DFT results

Calculations on orthorhombic SnHfSrBaO6 (Pmmm, No. 47) (under uniaxial strain of -0.8% in the [010] direction) with r2SCAN yield a lattice parameter along the a axis of 4.140 Å, a unit-cell parameter b of 5.765 Å, a length of lattice vector c of 5.840 Å, a density of 7.364 g/cc, a mean nearest-neighbour distance of 2.218 Å and a shortest O–neighbor distance in the first coordination shell of 2.043 Å.
Calculations on LaCeNiO4 (I4mm) with PET-OMat-S (machine-learned potential) (remark: doubtful: it relaxed to a cell whose proportions differ from the given one's by over 8%; without LO-TO splitting) yield a highest Γ-point phonon frequency of 655 cm^-1.
With r2SCAN, we obtain for monoclinic ordered Sn0.3Ge0.4Si0.3 (Cm, No. 8) ((001) plane strained biaxially by -3%) a distance from Sn to its farthest first-shell neighbor of 2.767 Å and an ε⊥ (normal to the (001) plane) of 2.129 %.
With PBEsol, we obtain for a 2D sheet of MoW2Se6 (using the W2MoS6 cell parameters) a CBM depth below vacuum of 3.66 eV.
Calculations on tetragonal MnTiBa2O6 (P4/mmm, No. 123) with LDA (remark: not the ground state) yield a formation energy from the elements of -3.01 eV/atom.
Calculations on Ge3Si2C (Cm) (+1.5% shear strain between [001] and [010]) with PBEsol yield a τ of 0.628 GPa.
With LDA, we obtain for monoclinic PtTiSe4 (P2/m, No. 10) (remark: doubtful) a density of states within about 0.2 eV of the Fermi energy of 0.342 states/eV per atom.
With PBEsol, we obtain for hexagonal magnesium diboride a lattice parameter along the a axis of 3.062 Å, a length of lattice vector c of 3.502 Å, a density of 2.681 g/cc and a mean nearest-neighbour distance of 2.008 Å. Experiment gives MgB2 (P6/mmm) a = 3.086, c = 3.528 Å (powder XRD) and a density of 2.57 g/cm³.